We ran DFT-PBE on L11 PtCo and found that its volume is 13.6 Å³ per atom. Experimentally, PtCo (P4/mmm) has a volume of 13.34 Å³/atom (diffraction).